{"compound": "trigonal diarsenic trioxide", "space_group": "P31c", "system": "under an applied pressure of 10 GPa", "method": "DFT (r2SCAN)", "remark": "doubtful: two programs disagree under PBEsol", "static dielectric constant": 14, "experimental value": "As2O3 (senarmontite type, Fd-3m) at ambient pressure: static permittivity = 3.3"}
{"compound": "trigonal Cs3FBr2", "space_group": "P-3m1", "method": "DFT (PBEsol)", "static dielectric constant": 8}
{"compound": "K2RbSc3Se6", "space_group": "Cm", "method": "DFT (r2SCAN)", "static dielectric constant": 14}
{"compound": "orthorhombic KAuSeS", "space_group": "Pmc2_1", "method": "DFT (r2SCAN)", "static dielectric constant": 9}
{"compound": "rhombohedral KYSTe", "space_group": "R3m", "method": "DFT (r2SCAN)", "static dielectric constant": 12}
{"compound": "rhombohedral CdIn2SiO6", "space_group": "R3", "system": "ε_biax = +2.25% in the (0001) plane", "method": "r²SCAN+D4", "static dielectric constant": 15}
{"compound": "tetragonal Cs3RbTe2", "space_group": "P-4m2", "system": "ε_biax = +0.75% in the (001) plane", "method": "DFT (PBEsol)", "static dielectric constant": 6}
{"compound": "BeAl2Te3Se", "space_group": "P1", "system": "+3% uniaxial strain along [100]", "method": "DFT (r2SCAN)", "static dielectric constant": 9}
{"compound": "rhombohedral KAgF6", "space_group": "R-3m", "system": "under an applied pressure of 4.5 GPa", "method": "DFT (PBEsol)", "static dielectric constant": 5}
{"compound": "Cs3Rb2AuSb2", "space_group": "R-3m", "method": "DFT (PBEsol)", "static dielectric constant": 14}
{"compound": "BaSr5Si2O10", "space_group": "Fmm2", "method": "DFT (r2SCAN)", "static dielectric constant": 23}
{"compound": "Ba3In2O6", "space_group": "I4/mmm", "system": "+2% uniaxial strain along [110]", "method": "DFT (PBEsol)", "static dielectric constant": 33}
{"compound": "trigonal RbLiZrF6", "space_group": "P312", "method": "DFT (r2SCAN)", "static dielectric constant": 6}
{"compound": "monoclinic K2WO2F4", "space_group": "C2/m", "method": "DFT (PBEsol)", "remark": "doubtful: two programs disagree under PBEsol", "static dielectric constant": 12}
{"compound": "monoclinic silver tantalate", "space_group": "C2/m", "system": "ε_biax = +0.8% in the (010) plane", "method": "DFT (r2SCAN)", "static dielectric constant": 16, "experimental value": "unstrained AgTaO3 (R3c): static permittivity = 150 (powder, dielectric measurement at 1 MHz)"}
{"compound": "monoclinic Ge3CO8", "space_group": "C2", "method": "DFT (PBEsol)", "static dielectric constant": 6}